Calculated properties

Calculations on MoSSe [P-6m2] (at 3 GPa) with GFN1-xTB (tight binding) (remark: doubtful: it relaxed to a cell whose proportions differ from the given one's by over 8%; without LO-TO splitting) yield a top zone-centre optical mode of 400 cm⁻¹. As measured, MoSSe (Janus 2H-type monolayer, P3m1) has a highest zone-centre phonon of 444 cm⁻¹ (monolayer, 10 K, Raman).
With SevenNet-l3i5 (machine-learned potential), we obtain for CoRh [P-6m2] (remark: without LO-TO splitting) a top zone-centre optical mode of 315 cm⁻¹.
Calculations on boron monoarsenide (BAs) [P63/mmc] with LDA (remark: without LO-TO splitting) yield a top zone-centre optical mode of 847 cm⁻¹. In the lab, BAs (zinc blende, F-43m) shows a highest zone-centre phonon of 698 cm⁻¹ (single crystal, 294 K, Raman spectroscopy).
Calculations on a 2D sheet of carbon (C) (uniaxial ΔL/L0 = -0.5% along the in-plane direction orthogonal to a shortest lattice vector) with PBE (remark: doubtful: the k-mesh, or the interpolation on it, may be too coarse; without LO-TO splitting) yield a top zone-centre optical mode of 1595 cm⁻¹.
With PBE, we obtain for B2 ruthenium monoaluminide (ε_[001] = +1.2%, uniaxial) (remark: without LO-TO splitting) a top zone-centre optical mode of 308 cm⁻¹.
With GFN1-xTB (tight binding), we obtain for GeSi [P-6m2] ((10-10) plane strained biaxially by -1%) (remark: without LO-TO splitting) a top zone-centre optical mode of 394 cm⁻¹. Experiment gives Si0.5Ge0.5 (diamond-type random alloy, Fd-3m) a highest zone-centre phonon of 490 cm⁻¹ (film, 300 K, Raman scattering).
Calculations on sphalerite-type cadmium(II) selenide (ε_[001] = +1.5%, uniaxial) with PET-OMat-S (machine-learned potential) (remark: without LO-TO splitting) yield a top zone-centre optical mode of 156 cm⁻¹. Measurements on unstrained CdSe (zincblende, F-43m) find a zone-centre TO phonon of 169 cm⁻¹ (300 K).
Calculations on Au3Pd3Sn2 [R-3m] with PET-OMat-S (machine-learned potential) (remark: without LO-TO splitting) yield a top zone-centre optical mode of 170 cm⁻¹.
With PET-OMat-S (machine-learned potential), we obtain for CuPt-ordered AsGa2P (remark: without LO-TO splitting) a top zone-centre optical mode of 337 cm⁻¹.
Calculations on CeRu2Si2 [I4/mmm] ((001) plane strained biaxially by -0.5%) with PBEsol (remark: without LO-TO splitting) yield a top zone-centre optical mode of 400 cm⁻¹.
Calculations on Au2B3 [P63/mmc] with PET-OMat-S (machine-learned potential) (remark: without LO-TO splitting) yield a top zone-centre optical mode of 522 cm⁻¹.
Calculations on BiSeCl [Pnma] (at 4.5 GPa) with PBE (remark: without LO-TO splitting) yield a top zone-centre optical mode of 218 cm⁻¹.